DFT results

With DFT (LDA), we obtain for AlInSb₂ [#160] (at 8 GPa) a volume of 27.3 Å^3/atom.
In experiments on unstrained Ba2YNbO6 (Fm-3m), the volume is 14.99 Å³/atom (diffraction). With DFT (PBE), we obtain for Ba2YNbO6 [Fm-3m] (+1.5% uniaxial strain along [111]) a volume of 15.5 Å^3/atom.
Experimentally, AsLa (Fm-3m) has a volume of 28.72 Å³/atom (diffraction). With DFT (LDA), we obtain for rock-salt AsLa [#225] a volume of 28.0 Å^3/atom.
Calculations on Cd₂Mg₂SeTe₃ [#42] (+1.6% biaxial strain in the (001) plane) with PET-OMAD-S+D3(BJ) (machine-learned potential) yield a volume of 31.0 Å^3/atom.
With PET-MAD-S 1.6 (machine-learned potential), we obtain for Ir₃O₈W [#12] (+1.5% biaxial strain in the (100) plane) a volume of 11.0 Å^3/atom.
With DFT (PBEsol), we obtain for GeSiW [#153] (-0.75% uniaxial strain along [0001]) a volume of 14.1 Å^3/atom.
With rev-vdW-DF2, we obtain for Ge₂TiZr [#166] (+1.6% uniaxial strain along [0001]) a volume of 19.1 Å^3/atom.
Calculations on AlCd₃GaO₈Sn [#8] (-1% biaxial strain in the (010) plane) with PET-OMAD-S+D3(BJ) (machine-learned potential) yield a volume of 12.2 Å^3/atom.
With RPBE, we obtain for L12 Ni3Ge [Pm-3m] a volume of 11.7 Å^3/atom.
In experiments on Ir (Fm-3m), the volume is 14.15 Å³/atom (diffraction). Calculations on fcc Ir [Fm-3m] with DFT (r2SCAN) yield a volume of 14.3 Å^3/atom.
Experiment gives H2Mg (P42/mnm) at ambient pressure a volume of 10.27 Å³/atom (diffraction). With DFT (PBE), we obtain for tetragonal H₂Mg (at 8 GPa) a volume of 9.0 Å^3/atom.
Calculations on HfO₆Zr₂ [#164] (at 4 GPa) with DFT (PBE) yield a volume of 10.9 Å^3/atom.
Measurements on KZn13 (Fm-3c) find a volume of 16.94 Å³/atom (diffraction). Calculations on KZn13 [Fm-3c] with DFT (PBEsol) yield a volume of 15.9 Å^3/atom.
Calculations on Ag₃Cu₂NiSn₂ [#25] (-1.5% biaxial strain in the (010) plane) with DFT (PBEsol) yield a volume of 15.6 Å^3/atom.
With SevenNet-0 (machine-learned potential), we obtain for NbO₆Pb₂Ti [#123] (at 15 GPa) a volume of 12.2 Å^3/atom.
With DFT (PBE), we obtain for HfMoO5 [Pmn21] a volume of 14.5 Å^3/atom.
When unstrained AlO3Y (P63/mmc) is measured, the volume is 12.34 Å³/atom (diffraction). Calculations on AlO₃Y [#148] (+0.5% biaxial strain in the (0001) plane) with DFT (PBEsol) yield a volume of 11.3 Å^3/atom.
In experiments on CuScO2 (R-3m), the volume is 12.75 Å³/atom (diffraction). Calculations on delafossite CuScO2 [R-3m] with DFT (PBEsol) yield a volume of 12.6 Å^3/atom.
Calculations on TaW3S8 [Pmm2] (+1% biaxial strain in the (010) plane) with PBE+D3(BJ) yield a volume of 18.0 Å^3/atom.
With MEAM (force field), we obtain for CuPt [#156] a volume of 13.8 Å^3/atom.
With DFT (PBE), we obtain for Cd₄SeTe₃ [#156] (-1% biaxial strain in the (0001) plane) a volume of 34.7 Å^3/atom.
Calculations on HfO₆Sr₂Zr [#87] with SevenNet-0 (machine-learned potential) yield a volume of 14.2 Å^3/atom.
With DFT (PBEsol), we obtain for CaMn4O8 [R-3m] (-1% biaxial strain in the (0001) plane) a volume of 11.5 Å^3/atom.
Calculations on As₃In₄P [#160] (+3% biaxial strain in the (0001) plane) with PBE+D3(BJ) yield a volume of 29.5 Å^3/atom.
Calculations on O₈TaV₃ [#65] with SevenNet-l3i5 (machine-learned potential) yield a volume of 10.9 Å^3/atom.
With DFT (PBEsol), we obtain for LaNaO₆Zr₂ [#44] (+1.2% biaxial strain in the (001) plane) a volume of 13.5 Å^3/atom.
As measured, O2Si (Cc) has a volume of 14.74 Å³/atom (diffraction). With DFT (PBEsol), we obtain for O₂Si [#9] a volume of 15.5 Å^3/atom.
With DFT (r2SCAN), we obtain for HgS₃Zn₂ [#156] (-1% biaxial strain in the (0001) plane) a volume of 21.3 Å^3/atom.
With SevenNet-l3i5 (machine-learned potential), we obtain for AlCu₃In₂O₆ [#164] (-1% biaxial strain in the (10-10) plane) a volume of 12.7 Å^3/atom.
Experiment gives NdSb (Fm-3m) a volume of 31.70 Å³/atom (diffraction). Calculations on NdSb [#139] with DFT (PBEsol) yield a volume of 31.4 Å^3/atom.
With DFT (PBE), we obtain for Mn3Co3S8 [R-3m] a volume of 15.5 Å^3/atom.
With SevenNet-l3i5+D3(BJ) (machine-learned potential), we obtain for BiInSe₂Te [#160] a volume of 27.8 Å^3/atom.